Nb2HfCN2 (P3m1) by PET-OMAD-S (machine-learned potential) -> energy of formation -1.2 eV/atom
WP (P-6m2) by PET-OMAD-S (machine-learned potential) -> energy of formation -0.5 eV/atom
BeCd2HgTe4 (Pm) by PBE -> energy of formation -0.3 eV/atom
GeSiO4 (P-3m1) by MACE-MPA-0+D3(BJ) (machine-learned potential) -> energy of formation -2.3 eV/atom
Sn2CGe (P3m1) by vdW-DF -> energy of formation 0.6 eV/atom
Bi2Ni2Sr (P21/m) by PBE -> energy of formation -0.3 eV/atom
gamma-Nb5Si3 by PET-OMAD-S (machine-learned potential) -> energy of formation -0.7 eV/atom; vs measured: Nb5Si3 (I4/mcm): formation enthalpy = -516.8 kJ/mol (powder, 298 K, direct synthesis calorimetry)
Ni4CoSi10 (Immm) by r²SCAN -> energy of formation -0.4 eV/atom
Ag2Sc (I4/mmm) by PBEsol -> energy of formation -0.3 eV/atom
HfNb4C2N3 (R-3m) by PET-MAD-S 1.6 (machine-learned potential) -> energy of formation -1.1 eV/atom
ScSi2NbO8 (I-4m2) by LDA (remark: doubtful: it includes the strain energy of another functional's geometry) -> energy of formation -3.2 eV/atom
SnRbCsFI5 (Imm2) by PET-MAD-S 1.6 (machine-learned potential) -> energy of formation -1.5 eV/atom
Ti9ZrGe6 (Amm2) by PBEsol -> energy of formation -0.8 eV/atom
V3ZrN4 (Pm-3m) by r²SCAN -> energy of formation -1.2 eV/atom
Hg7S4Se3 (R3m) by PBEsol+D3(BJ) -> energy of formation -0.3 eV/atom
Tl2Na2PBr (P4mm) by PBEsol (remark: doubtful: it includes the strain energy of another functional's geometry) -> energy of formation -0.4 eV/atom